Simulation summary

Formula & Space group & System & Theory & Remark & Result & expt. \\
\hline
W3GaC2 & P63/mmc, no. 194 & -1.6% biaxial strain in the (0001) plane & DFT-PBEsol & - & density of electronic states g(E) within roughly 0.4 eV on either side of the Fermi level 0.617 states/eV per atom; strain energy 9.187 meV per atom; mean in-plane stress σ_∥ (positive = tensile) -6.983 GPa & - \\
MgV2B6 & P6/mmm & - & AM05 & - & calculated E_gap 0.00 eV & - \\
Ta2NbMo3 & R-3m, no. 166 & - & DFT-HSE06 & - & formation energy -0.02 eV per atom & - \\
KAlSe2 & I-42d, no. 122 & - & DD-r²SCANH & - & calculated E_gap 4.57 eV & - \\
NaGaSbH & P63mc, no. 186 & - & HSE06+BSE & - & median energy of optical excitations 3.144 eV & - \\
AsAl3N3Sb & Cm, no. 8 & - & DFT-r2SCAN & - & volume 19.2 Å^3/atom & - \\
C6H13ClN2 & Cmc21, no. 36 & at 3 GPa & r²SCAN+D3(BJ) & doubtful: two programs disagree under rVV10 & electron effective mass 1.06 mₑ & - \\
Co5Ni3Pt2 & Amm2, no. 38 & - & DFT-HSE06 & - & density of electronic states g(E) within roughly 0.2 eV on either side of the Fermi level 0.292 states/eV per atom; near-E_F spin polarization -26.31 %; max. atomic spin moment m_s 2.219 μ_B & - \\
Mn2Co4AlGe & P4/mmm & -1.5% uniaxial strain along [001] & DFT-r2SCAN & - & net spin moment 1.14 μ_B/atom & - \\
Rb2PbSe2 & Ibam, no. 72 & - & PET-OMAD-S (machine-learned potential) & - & lowest zone-centre optic mode frequency (negative when imaginary) 19.48 cm⁻¹ & - \\
FeOCl & P2/c, no. 13 & - & rVV10 & - & volume 16.2 Å^3/atom & FeOCl (Pmmn): volume 16.47 Å³/atom (diffraction) \\
ordered Sn1.5Ge2.5Pb3 & Cm, no. 8 & - & DFT-r2SCAN & - & density of electronic states g(E) within roughly 0.4 eV on either side of the Fermi level 0.153 states/eV per atom & - \\
SmAuGe & Cmc21 & - & DFT-PBEsol & - & density of electronic states g(E) within roughly 0.4 eV on either side of the Fermi level 2.578 states/eV per atom; max. atomic spin moment m_s 5.530 μ_B & - \\
Y2PdAg & Fm-3m, no. 225 & - & r²SCAN-L & - & formation energy -0.55 eV per atom & - \\
K2NiF4-type Ca2GeO4 & I4/mmm, no. 139 & +0.75% biaxial strain in the (001) plane & HSE06+BSE & - & n at 589 nm including e–h interaction 2.025 & - \\
Sb & R-3m, no. 166 & - & rev-vdW-DF2 & - & volume 32.6 Å^3/atom & Sb (Pm-3m): volume 31.55 Å³/atom (diffraction) \\